First-principles data

tetragonal copper nitroprusside (CuFeC5N6O) by DFT-HSE06 => largest spin moment on one atom 0.773 μB, median energy of the optical transitions 9.310 eV
RuRbF6 in No. 166 by MS-B86bl => largest spin moment on one atom 2.150 μB
Tb2O2Se in I4/mmm by DFT (LDA) => largest spin moment on one atom 5.864 μB; vs observed: Tb2O2Se (P-3m1): ordered moment 6.5 μB (for Tb, 1.5 K)
MnBaO2 in No. 152 by DFT-PBEsol => largest spin moment on one atom 4.056 μB
V2SSe3 in No. 31, on the lattice of Sn2SSe3 by DFT-HSE06 => largest spin moment on one atom 1.824 μB
CrFeLiF6 in No. 15 by PBE+U => largest spin moment on one atom 3.800 μB
IrBa3O6 in No. 12, +2.4% biaxial strain in the (010) plane by DFT-HSE06 (remark: doubtful: two programs disagree under PBEsol) => largest spin moment on one atom 1.722 μB, energy relative to the unstrained cell 7.752 meV/atom
Ga5RuU in No. 123 by DFT-PBEsol (remark: not the ground state; doubtful) => largest spin moment on one atom 1.311 μB
MnRbSb in No. 129 by LMBJ => largest spin moment on one atom 3.859 μB; vs observed: ordered moment 4.22 μB (for Mn, at 9.9 K, by neutron diffraction)
CrPtF6 in P-1, spins alternating (100) planes by DFT-HSE06 => largest spin moment on one atom 2.549 μB
CoCdSe2 in No. 115 by r2SCAN-L (remark: not the ground state) => largest spin moment on one atom 2.399 μB
NpBr3 in No. 176 by HSE06+SOC => largest spin moment on one atom 3.634 μB, largest orbital moment on one atom, in size 5.539 μB
VCrRbCl6 in No. 163 by WC => largest spin moment on one atom 3.015 μB
CoCaF6 in No. 166, on the lattice of BaCoF6 by DFT-HSE06 => largest spin moment on one atom 3.615 μB
RhTiCoSe4 in No. 8 by DFT-r2SCAN => largest spin moment on one atom 1.747 μB
Mg5CoS6 in C2/m by HSE12s => largest spin moment on one atom 2.702 μB
VBaAs2O8 in No. 12, at 15 GPa by DFT-r2SCAN => largest spin moment on one atom 0.977 μB
Ag2UBa2S5 in No. 12 by DFT-r2SCAN => largest spin moment on one atom 1.940 μB
RhScBaO6 in No. 163 by DFT-HSE06 => largest spin moment on one atom 1.159 μB
NiCN2 in No. 194, on the lattice of PbCN2 by DFT-HSE06 => largest spin moment on one atom 1.734 μB
VTiZr2S8 in No. 164, at 4 GPa by DFT (LDA) => largest spin moment on one atom 0.957 μB
MnSrCl4 in No. 10 by LDA+U => largest spin moment on one atom 4.629 μB
CoCsCl3 in No. 194 by DFT-r2SCAN => largest spin moment on one atom 2.620 μB; vs observed: ordered moment 3.11 μB (single crystal, for Co, neutron diffraction)
VCrO2 in R-3m, spins up-up-down by DFT-PBEsol => largest spin moment on one atom 2.942 μB, energy relative to the parallel start -211.7 meV per Cr atom, density of states within about 0.4 eV of the Fermi level 0.751 states/eV per atom, spin polarisation near the Fermi level 4.99 %
BaNiTe2O8 in R-3, spins parallel by LDA+U => largest spin moment on one atom 1.694 μB
K2MnSe2 in Ibam by r2SCANh (remark: not the ground state) => largest spin moment on one atom 4.435 μB
PuSi2 in No. 65 by DFT-PBEsol => largest spin moment on one atom 4.745 μB
BiCoRbCl6 in No. 149, spins ferromagnetic by SCAN => largest spin moment on one atom 2.551 μB
CrUBa2O6 in No. 225 by DFT-PBEsol => largest spin moment on one atom 2.630 μB
KCrO2 in C2/m by vdW-DF2 => largest spin moment on one atom 2.635 μB
MnH12TeO9 in No. 146, at 3 GPa by mBEEF => largest spin moment on one atom 4.623 μB
CoIrTi4 in No. 123 by AM05+SOC (remark: doubtful: the run may have ended in a false, metastable or unconverged electronic or spin state) => largest spin moment on one atom 0.002 μB